When TiHfGe2 [Pmn2_1] is calculated with DFT-PBE, the volumetric mass density is 8.866 g/cm^3, the nearest-neighbor distance averaged over all atoms is 2.644 Å, the lattice parameter a is 3.861 Å, the cell length b is 6.847 Å, the length of lattice vector c is 5.265 Å and the mean bond length between the Ge site and its 9 nearest neighbours is 2.735 Å.
When ScInS3 [P6_3/mmc] is calculated with DFT-PBE, the volumetric mass density is 3.611 g/cm^3, the nearest-neighbor distance averaged over all atoms is 2.555 Å, the lattice parameter a is 4.158 Å, the length of lattice vector c is 15.72 Å and the average distance from the S site to the atoms in its nearest-neighbour shell is 2.623 Å.
When AuCuGe2 [Pmn2_1] is calculated with DFT-PBEsol, the volumetric mass density is 9.716 g/cm^3, the nearest-neighbor distance averaged over all atoms is 2.477 Å, the lattice parameter a is 4.506 Å, the cell length b is 6.486 Å, the length of lattice vector c is 4.746 Å and the mean bond length between the Cu site and its 10 nearest neighbours is 2.850 Å.
When HgCd4Te5 [Imm2] is calculated with DFT-PBE, the volumetric mass density is 5.937 g/cm^3, the nearest-neighbor distance averaged over all atoms is 2.858 Å, the lattice parameter a is 4.675 Å, the cell length b is 23.35 Å, the length of lattice vector c is 6.601 Å and the mean bond length between the Hg site and its 4 nearest neighbours is 2.875 Å.
When Co [Fm-3m] (biaxially strained by -0.5% in the (110) plane) is calculated with DFT-PBE, the volumetric mass density is 9.079 g/cm^3, the nearest-neighbor distance averaged over all atoms is 2.472 Å, the min. Co–1NN distance is 2.472 Å, the longest Co bond length in the first coordination shell is 2.493 Å and the ε⊥ (normal to the (110) plane) is 0.345 %. When unstrained Co (β, fcc (A1), Fm-3m) is measured, the density is 8.7 g/cm³ (291 K).
When Ta5Al2C3 [R-3m] is calculated with DFT-PBE, the volumetric mass density is 11.94 g/cm^3, the nearest-neighbor distance averaged over all atoms is 2.327 Å, the lattice parameter a is 3.100 Å, the length of lattice vector c is 49.87 Å and the average distance from the Ta site to the atoms in its nearest-neighbour shell is 2.199 Å.
When NbVWSe8 [Cm] is calculated with DFT-PBEsol, the volumetric mass density is 4.930 g/cm^3, the nearest-neighbor distance averaged over all atoms is 2.323 Å, the lattice parameter a is 22.35 Å, the cell length b is 4.754 Å, the length of lattice vector c is 6.084 Å and the lattice parameter β (conventional cell) is 90.89 degrees.
We ran DFT-PBE on Al3In2P5 [R3m] and found that its volumetric mass density is 3.368 g/cm^3, its nearest-neighbor distance averaged over all atoms is 2.415 Å, its lattice parameter a is 4.016 Å, its length of lattice vector c is 49.28 Å and its mean bond length between the P site and its 4 nearest neighbours is 2.463 Å.
When Ge3S4Se2 [P-3m1] is calculated with PBE+D3(BJ), the volumetric mass density is 4.583 g/cm^3, the nearest-neighbor distance averaged over all atoms is 2.457 Å, the lattice parameter a is 3.470 Å, the length of lattice vector c is 17.51 Å and the mean bond length between the Ge site and its 6 nearest neighbours is 2.468 Å.
When SiS2 [P4_2/mnm] is calculated with DFT-PBEsol, the volumetric mass density is 2.977 g/cm^3, the nearest-neighbor distance averaged over all atoms is 2.234 Å, the lattice parameter a is 5.559 Å, the length of lattice vector c is 3.329 Å and the mean bond length between the S site and its 3 nearest neighbours is 2.303 Å. In experiments on SiS2 (Ibam), the density is 2020 kg/m³ (298 K).
When rock-salt VC is calculated with DFT (LDA), the volumetric mass density is 6.098 g/cm^3, the nearest-neighbor distance averaged over all atoms is 2.047 Å, the lattice parameter a is 4.093 Å and the mean bond length between the V site and its 6 nearest neighbours is 2.047 Å. Experiment gives it a density of 5.8 g/cm³ (given as specific gravity) and a = 4.18 Å (NaCl type).
We ran DFT-PBE on AlNiFeAg [F-43m] and found that its volumetric mass density is 7.480 g/cm^3, its nearest-neighbor distance averaged over all atoms is 2.620 Å, its lattice parameter a is 6.050 Å and its mean bond length between the Ag site and its 8 nearest neighbours is 2.620 Å.
We ran DFT (LDA) on AlSmGe [I4_1md] and found that its volumetric mass density is 6.497 g/cm^3, its nearest-neighbor distance averaged over all atoms is 2.675 Å, its lattice parameter a is 4.182 Å, its length of lattice vector c is 14.61 Å and its mean bond length between the Sm site and its 12 nearest neighbours is 3.202 Å. Experiment gives AlSmGe (I41md) a = 4.193, c = 14.573 Å (LaPtSi-type tetragonal, 300 K, powder XRD).
When Sn5STe4 [I4/mmm] is calculated with DFT-PBE, the volumetric mass density is 6.000 g/cm^3, the nearest-neighbor distance averaged over all atoms is 3.068 Å, the lattice parameter a is 4.471 Å, the length of lattice vector c is 31.46 Å and the mean bond length between the Sn site and its 6 nearest neighbours is 3.159 Å.
We ran r2SCAN+rVV10 on GaInO2 [P4mm] and found that its volumetric mass density is 5.757 g/cm^3, its nearest-neighbor distance averaged over all atoms is 2.022 Å, its lattice parameter a is 3.670 Å, its length of lattice vector c is 4.637 Å and its mean bond length between the In site and its 4 nearest neighbours is 2.262 Å.
We ran DFT-PBEsol on GaPt8Sc2Sb [R3m] and found that its volumetric mass density is 14.68 g/cm^3, its nearest-neighbor distance averaged over all atoms is 2.696 Å, its lattice parameter a is 5.260 Å and its mean bond length between the Sc site and its 16 nearest neighbours is 3.154 Å.